PBE0 run on C16 Zr2Ni in I4/mcm finished: local spin moment on Ni = 0.00 μ_B
LAK run on monoclinic TaNi3 finished: local spin moment on Ni = 0.00 μ_B
MS2 run on infinite-layer LaNiO2 finished: local spin moment on Ni = 1.05 μ_B
revTPSS run on fcc Ni finished: local spin moment on Ni = 0.70 μ_B [expt.: ordered moment 0.62 μB (for Ni, neutron scattering)]
revPBE+D3 run on 1T-NiTe2 (remark: D3 may have made this false) finished: local spin moment on Ni = 0.00 μ_B
AM05 run on NiTa2O6 in P42/mnm finished: local spin moment on Ni = 1.50 μ_B [expt.: ordered moment 1.93 μB (for Ni, at 2 K, by neutron diffraction, on a powder)]
RPBE run on gaspéite (NiCO3) finished: local spin moment on Ni = 1.58 μ_B [expt.: ordered moment 1.9 μB (for Ni, at 4.5 K, by neutron diffraction, on a powder)]
r2SCAN meta-GGA run on pyrite-type NiSe2 in Pa-3 finished: local spin moment on Ni = 1.22 μ_B
r2SCAN with its own U and V run on NiWO4 in P2/c, on the r2SCAN+U structure finished: local spin moment on Ni = 1.77 μ_B [expt.: ordered moment 2.25 μB (for Ni, by neutron diffraction, on a single crystal)]
revTPSS run on millerite (NiS) finished: local spin moment on Ni = 0.00 μ_B [expt.: NiS (B8 (NiAs type), P63/mmc): ordered moment 1.5 μB (for Ni, at 0 K)]
optB88-vdW run on rutile NiF2 in P42/mnm finished: local spin moment on Ni = 1.60 μ_B [expt.: ordered moment 2 μB (tetragonal, for Ni, 23 K)]
revPBE run on NiO in Fm-3m finished: local spin moment on Ni = 1.40 μ_B [expt.: ordered moment 2 μB (rock salt, for Ni)]
rVV10 run on Ni2MnGa in Fm-3m finished: local spin moment on Ni = 0.38 μ_B, local spin moment on Mn = 3.25 μ_B [expt.: ordered moment 0.24 μB (L2_1, for Ni, extrapolated to 0 K by fit, polarised neutron scattering), ordered moment 2.27 μB (for Mn, 230 K, Mn on Mn site)]
rVV10 run on CaCu5-type LaNi5 in P6/mmm finished: local spin moment on Ni = 0.37 μ_B
HSEsol run on kagome-staircase Ni3V2O8 finished: local spin moment on Ni = 1.68 μ_B [expt.: ordered moment 2.4 μB (single crystal, for Ni, 0.1 K, single-crystal neutron diffraction)]
DFT-LDA run on rhombohedral Ni3TeO6 in R3 finished: local spin moment on Ni = 1.36 μ_B [expt.: ordered moment 2.03 μB (for Ni, neutron powder diffraction)]